## Ti8W3Rh5 in Pm-3m
DFT-r2SCAN results
volume: 15.0 Å³/atom

## LaTaO4 in Cmc21
DFT-HSE06 results
theoretical band gap: 5.06 eV

## Ho3Cu3Bi4 in I-43d
DFT-PBE results
volume: 23.6 Å³/atom

## Y2Fe15Al2 in R-3m
DFT-r2SCAN results
net magnetic moment: 1.93 μB/atom

## Lu2InF7 in Cmm2
DFT-HSE06 results
volume: 17.0 Å³/atom

## ZrVP in Pnma
DFT-r2SCAN results
bulk modulus: 186 GPa

## GdPdZnGa3 in Cmcm
r2SCAN+rVV10 results
volume: 17.7 Å³/atom

## Na2Ag2IrO4 in P42/m
DFT-r2SCAN results
density: 7.08 g/cm³
energy above competing phases: 159 meV/atom
cohesive energy: 3.78 eV/atom

## Ba3CoO4 in R-3c
DFT-r2SCAN results
theoretical band gap: 1.50 eV

## ordered Hf1.5Ti0.5Ni in Fmm2
DFT-PBE results
volume: 17.3 Å³/atom

## KFeSb2 in Pmma
r2SCAN+rVV10 results
largest atomic moment: 3.10 μB
magnetisation: 0.00 T
size of the spin polarisation at Fermi level: 0.0 %
lead of parallel spins over the best other order: -221 meV per magnetic atom

## BaMg5Sb4 in I-4m2
DD-r2SCANH with spin-orbit coupling results
theoretical band gap: 1.26 eV

## elpasolite Cs2NaBiF6 in Fm-3m
HSEsol results
volume: 18.9 Å³/atom
experiment: volume = 19.40 Å³/atom (diffraction)

## Na3MgSbTe in R3m
r2SCAN+rVV10 results
net magnetic moment: 0.00 μB/atom

## Cs2ThCl6 in Fm-3m
r2SCAN0 results
volume: 35.3 Å³/atom
experiment: Cs2ThCl6 (P-3m1): volume = 33.68 Å³/atom (diffraction)

## SbO(PO4) in C2/c
DFT-PBE results
net magnetic moment: 0.00 μB/atom